Computed values

Formula, Symmetry, System, Method, Remark, Result, observed
K₂SiF₆, No. 225, "biaxial ε∥ = -1%, (111) plane", DFT (LDA), -, static dielectric constant 4.7, -
Mo₇CrN₈ (molybdenum chromium nitride), No. 156, -, SevenNet-l3i5 (machine-learned potential), -, formation energy -0.43 eV per atom, -
Ti₄VCN₄, No. 160, +1% axial strain along [0001] at fixed cross-section, MACE-MPA-0 (machine-learned potential), -, "energy relative to the unstrained cell 1.289 meV/atom; uniaxial stress, positive in tension 4.345 GPa", -
SrPbZr₂O₆ (strontium lead zirconium oxide), No. 25, -, DFT (LDA), -, elastic Debye temperature 421.6 K, -
AlTaO₄ (aluminum tantalum oxide), No. 65, "biaxial ε∥ = -1%, (100) plane", DFT (PBE), -, lattice constant a 6.453 Å; lattice constant b 6.523 Å; lattice constant c 2.974 Å; density 7.214 g/cm³; mean distance to the nearest neighbour 1.946 Å; shortest distance from Al to its first shell of neighbours 1.936 Å, "unstrained AlTaO4 (alumotantite, Pbcn): density 7.47 g/cm³"
intermetallic LiRhAl₂, No. 225, -, DFT (PBEsol), without LO-TO splitting, highest zone-center phonon frequency 455 cm⁻¹, -
Lu₃Mn₃Ga₂Si (lutetium manganese gallium silicide), No. 174, "AFM, alternating (0001) planes", DFT (PBE), -, net magnetic moment 0.00 μB per atom, -
intermetallic IrGa₃, No. 136, -, DFT (PBEsol), -, formation energy -0.36 eV per atom, "formation enthalpy -165 kJ/mol (298 K, direct synthesis calorimetry)"
Hg, P6/mmm, -1.6% uniaxial strain along [0001], DFT (PBE), -, calculated band gap 0.00 eV, "unstrained Hg (solid): band gap 0 eV (a metal, no gap)"
HfZrSe₄ (hafnium zirconium selenide), No. 166, -, DFT (PBEsol), -, volume 21.1 Å³ per atom, -
PdNi₇Si₈ (palladium nickel silicide), No. 8, "-3% equibiaxial strain in (001), other strain components zero", DFT (PBEsol), -, mean distance to the nearest neighbour 2.242 Å; shortest distance from Ni to its first shell of neighbours 2.212 Å; longest distance from Ni to its first shell of neighbours 2.684 Å, -
intermetallic NiFe, No. 187, -, DFT (PBEsol), -, lattice constant a 2.472 Å; lattice constant c 4.057 Å; density 8.857 g/cm³; mean distance to the nearest neighbour 2.472 Å; shortest distance from Ni to another atom 2.472 Å, "NiFe (tetrataenite, P4/mmm): density 8.275 g/cm³ (calculated from cell)"